First-principles data

compound  space group  system  method  remark  maximum zone-center phonon frequency (no LO-TO splitting) [cm⁻¹]  lab value
CsNCO  R3m, no. 160  -  vdW-DF2  without LO-TO splitting  2136  -
MgAg2SnSe4  P-42m  -  SevenNet-l3i5 (machine-learned potential)  without LO-TO splitting  260  -
InS  R-3m, no. 166  biaxially strained by -3% in the (0001) plane, cell otherwise fixed  PET-OMAD-S+D3(BJ) (machine-learned potential)  without LO-TO splitting  333  unstrained InS (Pnnm): highest zone-centre phonon 317.6 cm⁻¹ (single crystal, 300 K, Raman scattering)
YInN2  I-42d, no. 122  -  MACE-MPA-0 (machine-learned potential)  without LO-TO splitting  528  -
Sc3Pd2Au  P4/mmm  -  PBEsol  without LO-TO splitting  233  -
InCu  P63/mmc, no. 194  -  HSE06  without LO-TO splitting  241  -
TiHfTaGe6  P2, no. 3  at 3 GPa  PBEsol  without LO-TO splitting  288  -
ZrRu2Ge  Fm-3m, no. 225  -  r²SCAN  without LO-TO splitting  226  -
LiHfNO  P-6m2  -  LDA  without LO-TO splitting  631  -
Ba6HfO8  Fm-3m, no. 225  at 4 GPa  r²SCAN  without LO-TO splitting  571  -
Mo2Ru4AgAl  R-3m  -  HSE06  without LO-TO splitting  374  -
NiCu2Si  I-4m2, no. 119  -  r²SCAN  without LO-TO splitting  294  -